Crystal, Space group, System, Functional, Remark, Result, experimental value
cubic rhenium(VI) oxide, -, -, PBEsol, doubtful, density of states within about 0.2 eV of the Fermi level 0.215 states/eV per atom, -
HfNi2, No. 227, using the HfW2 cell parameters, PBE, doubtful, density of states within about 0.2 eV of the Fermi level 0.745 states/eV per atom, -
NaCl-type tin monoarsenide, -, -, PBE, -, density of states within about 0.2 eV of the Fermi level 0.336 states/eV per atom; mean Fermi velocity 14.27 10⁵ m/s, -
Ni3In2S2, R-3m, -, r²SCAN, -, density of states within about 0.2 eV of the Fermi level 0.404 states/eV per atom, -
NbAl, No. 164, -, PBEsol, -, density of states within about 0.2 eV of the Fermi level 0.704 states/eV per atom; mean Fermi velocity 4.024 10⁵ m/s, -
B2 CoAl, Pm-3m, -, r²SCAN, -, "density of states within about 0.2 eV of the Fermi level 0.358 states/eV per atom; mean Fermi velocity 3.264 10⁵ m/s; Drude plasma energy (mean over directions) 3.801 eV; resistivity times mean free path, ρλ (mean over directions) 19.55 10⁻¹⁶ Ω m²", -
ScCu2In, No. 225, using the TiCu2In cell parameters, LDA (VWN), -, density of states within about 0.2 eV of the Fermi level 0.343 states/eV per atom; mean Fermi velocity 6.058 10⁵ m/s, -
D022 niobium trialuminide, No. 139, -, PBEsol, -, density of states within about 0.2 eV of the Fermi level 0.133 states/eV per atom; shear modulus (Hill average) 110.8 GPa; Young's modulus (Hill average) 260.5 GPa; elastic constant C11 258.4 GPa; elastic constant C12 101.2 GPa; elastic constant C13 50.43 GPa, -
CuAl5, No. 123, -, vdW-DF-C09, -, density of states within about 0.2 eV of the Fermi level 0.395 states/eV per atom, -
fcc Ir, Fm-3m, at 12 GPa, PBEsol, -, density of states within about 0.2 eV of the Fermi level 0.873 states/eV per atom; mean Fermi velocity 8.164 10⁵ m/s; shear modulus (Hill average) 269.0 GPa; Young's modulus (Hill average) 672.8 GPa; elastic constant C11 730.0 GPa; elastic constant C12 309.2 GPa, "Ir (Fm-3m) at ambient pressure: C11 580 GPa (single crystal, 300 K), C12 242 GPa (single crystal, 300 K); Ir (fcc, Fm-3m) at ambient pressure: shear modulus 220 GPa, Young's modulus 528 GPa"
D022 vanadium trialuminide, No. 139, -, PBE, -, density of states within about 0.2 eV of the Fermi level 0.211 states/eV per atom; mean Fermi velocity 2.121 10⁵ m/s, -
LiMgPdSn, No. 216, -, optB88-vdW, -, density of states within about 0.2 eV of the Fermi level 0.277 states/eV per atom; mean Fermi velocity 9.589 10⁵ m/s, -